Computed values

| Formula | Space group | System | measured | Theory | Result |
|---|---|---|---|---|---|
| YSH | P-6m2 | - | - | r2SCAN meta-GGA | unit cell dimension a 3.745 angstrom; length of lattice vector c 3.749 angstrom; crystal density 4.449 g/cm^3; nearest-neighbor distance averaged over all atoms 2.395 angstrom |
| ScAgCd2 | Fm-3m | (111)-plane biaxial strain: +1.6% | - | r2SCAN meta-GGA | unit cell dimension a 6.856 angstrom; crystal density 7.786 g/cm^3; nearest-neighbor distance averaged over all atoms 2.915 angstrom; minimum distance from Cd to its nearest neighbors 2.908 angstrom; distance from Cd to its farthest first-shell neighbor 2.989 angstrom; out-of-plane strain ε⊥ for the (111) orientation -0.769 % |
| Al4P2AsSb | Pmm2 | at 1 GPa | - | r2SCAN meta-GGA | unit cell dimension a 4.009 angstrom; length of lattice vector b 8.030 angstrom; length of lattice vector c 5.666 angstrom; crystal density 3.337 g/cm^3; nearest-neighbor distance averaged over all atoms 2.426 angstrom; minimum distance from As to its nearest neighbors 2.427 angstrom |
| Ga3AlPSb3 | Cm | - | - | r2SCAN meta-GGA | unit cell dimension a 13.99 angstrom; length of lattice vector b 4.225 angstrom; length of lattice vector c 7.316 angstrom; crystal density 4.932 g/cm^3; nearest-neighbor distance averaged over all atoms 2.512 angstrom; angle β between the conventional lattice vectors a and c 100.0 deg |
| NaHSe | R3m | - | - | DFT (PBEsol) | unit cell dimension a 4.607 angstrom; length of lattice vector c 9.137 angstrom; crystal density 3.054 g/cm^3; nearest-neighbor distance averaged over all atoms 1.881 angstrom |
| YScPdCu | F-43m | - | - | r2SCAN meta-GGA | unit cell dimension a 6.766 angstrom; crystal density 6.516 g/cm^3; nearest-neighbor distance averaged over all atoms 2.930 angstrom |
| K2CuIrH6 | P-3m1 | (0001)-plane biaxial strain: +0.5% | - | HSE06 hybrid DFT | unit cell dimension a 5.762 angstrom; length of lattice vector c 4.993 angstrom; crystal density 3.933 g/cm^3; nearest-neighbor distance averaged over all atoms 1.956 angstrom; minimum distance from Ir to its nearest neighbors 1.682 angstrom; distance from Ir to its farthest first-shell neighbor 1.682 angstrom |
| 2H-GaP | - | -0.8% uniaxial strain parallel to [11-20] | GaP (P63mc): a = 3.842, c = 6.335 Å (nanostructure, synchrotron X-ray diffraction); unstrained GaP (cubic, F-43m): density = 4.138 g/cm³ (300 K) | r2SCAN meta-GGA | unit cell dimension a 3.839 angstrom; length of lattice vector c 6.342 angstrom; crystal density 4.154 g/cm^3; nearest-neighbor distance averaged over all atoms 2.350 angstrom; minimum distance from P to its nearest neighbors 2.350 angstrom; distance from P to its farthest first-shell neighbor 2.367 angstrom |
| Sc2O2Se | P-3m1 | - | - | r2SCAN meta-GGA | unit cell dimension a 3.580 angstrom; length of lattice vector c 6.451 angstrom; crystal density 4.660 g/cm^3; nearest-neighbor distance averaged over all atoms 2.264 angstrom |
| FeCo2Al4 | I4/mmm | - | - | DFT (PBEsol) | unit cell dimension a 5.618 angstrom; length of lattice vector c 5.639 angstrom; crystal density 5.255 g/cm^3; nearest-neighbor distance averaged over all atoms 2.436 angstrom |
| Sr3PdAs4 | Immm | -1.2% biaxial strain in the (001) plane | - | r2SCAN meta-GGA | unit cell dimension a 4.727 angstrom; length of lattice vector b 5.755 angstrom; length of lattice vector c 15.81 angstrom; crystal density 5.166 g/cm^3; nearest-neighbor distance averaged over all atoms 2.737 angstrom; minimum distance from Pd to its nearest neighbors 2.502 angstrom |
| Al2SbBi | P-4m2 | - | - | r2SCAN meta-GGA | unit cell dimension a 4.431 angstrom; length of lattice vector c 6.273 angstrom; crystal density 5.188 g/cm^3; nearest-neighbor distance averaged over all atoms 2.702 angstrom; mean bond length at the Al site for 4-fold coordination 2.714 angstrom |